DFT results

crystal  symmetry  system  experimental value  functional  remark  result
A15 Cr₃Ga  -  -  -  rVV10  -  magnetic moment 0.00 μ_B/atom
Cr3Ir  Pm-3n  -  a = 4.668 Å (A15)  vdW-DF-cx  -  lattice parameter along the a axis 4.610 Å
rock-salt LiBr  Fm-3m  -  formation enthalpy = -350 kJ/mol (cubic)  r2SCAN meta-GGA  -  E_f -1.74 eV/atom
willemite (Zn₂SiO₄)  -  -  formation enthalpy = -1636.7 kJ/mol (298 K)  PBE+D3  -  E_f -2.04 eV/atom
claudetite (As2O3)  P21/c  -  formation enthalpy = -156.29 kcal/mol (monoclinic, 298 K)  r2SCANh  -  E_f -1.26 eV/atom
orthorhombic NdScO₃  Pnma, no. 62  -  NdScO3 (Pnma): band gap = 5.52 eV (film, ellipsometry)  r2SCAN+D3  4f levels left out  computed min. direct gap 4.94 eV
1T-ZrS₂  -  r2SCAN+rVV10 optimized structure  electronic permittivity = 9.23 (in the basal plane, infrared reflectivity)  DFT (PBEsol)  on the structure from r²SCAN+rVV10  high-frequency dielectric constant ε∞ 9.65
clinopyroxene LiCrGe₂O₆  P2₁/c, no. 14  -  -  BLYP  -  elastic stiffness coefficient c33 137 GPa; elastic stiffness coefficient c44 55.8 GPa; elastic stiffness coefficient c66 62.9 GPa
CsCl-type ScPt  -  -  volume = 17.45 Å³/atom (diffraction)  r2SCAN0  -  mean atomic volume 17.6 Å³/atom
rutile (TiO₂)  -  based on the r2SCAN crystal structure  band gap = 3.0 eV (rutile)  DD-r2SCANH  -  computed bandgap 3.45 eV
Ca₃Al₂Si₃O₁₂ garnet  -  -  C44 = 104.6 GPa (grossular, garnet, single crystal, 298 K, 99 mol% grossular)  revTPSS  -  elastic stiffness coefficient c33 306 GPa; elastic stiffness coefficient c44 97.1 GPa; elastic stiffness coefficient c66 97.1 GPa
Ba2V4Te3O18  C2/c  -  -  revTPSS  -  E_f -2.08 eV/atom
cubic MgO  Fm3̄m, no. 225  -  zone-centre TO phonon = 393 cm⁻¹ (single crystal, 300 K)  HSEsol  -  zone-center TO phonon frequency 409 cm-1
spinel CuRh₂S₄  -  -  -  rVV10  -  magnetic moment 0.00 μ_B/atom
defect chalcopyrite HgIn₂Te₄  -  r2SCAN+rVV10 optimized structure  band gap = 0.86 eV (defect chalcopyrite, 298 K, structure assignment uncertain)  HSE06 hybrid DFT  -  computed bandgap 1.26 eV
rock-salt HfC  Fm-3m  -  C44 = 180 GPa (B1 NaCl, 298 K)  DFT (PBEsol)  -  elastic stiffness coefficient c33 540 GPa; elastic stiffness coefficient c44 174 GPa; elastic stiffness coefficient c66 174 GPa
orthorhombic LuFeO3  Pnma  -  volume = 10.94 Å³/atom (diffraction)  HSE06+D3  -  mean atomic volume 10.7 Å³/atom
LuPd3  Pm-3m  -  a = 4.029 Å (diffraction)  vdW-DF-cx  -  lattice parameter along the a axis 4.025 Å
gadolinium gallium garnet (Gd₃Ga₅O₁₂)  -  -  Debye temperature = 515 K (garnet, from elastic constants)  r2SCAN0  -  Debye temperature TD 528 K
CuCd(SeO3)2  P21/c  on the r2SCAN structure  -  PBEsol with its own U and V  -  spin magnetic moment of Cu 0.72 μB
tetragonal CoGa₃  P4₂/mnm, no. 136  -  -  DFT (PBE)  -  spin magnetic moment of Co 0.00 μB
orthorhombic CsLu₇S₁₁  Cmce, no. 64  -  volume = 25.13 Å³/atom (293 K, diffraction)  BLYP  -  mean atomic volume 27.0 Å³/atom
hexagonal Ti₅Si₃  -  -  C33 = 268 GPa (hexagonal Ti5Si3, 298 K), C44 = 93 GPa (hexagonal Ti5Si3, 298 K), C66 = 89.3 GPa (single crystal, rectangular parallelepiped resonance)  r2SCAN+D3  -  elastic stiffness coefficient c33 298 GPa; elastic stiffness coefficient c44 107 GPa; elastic stiffness coefficient c66 96.5 GPa
CaCl2-type CaBr2  Pnnm  -  -  HSEsol  -  computed min. direct gap 5.84 eV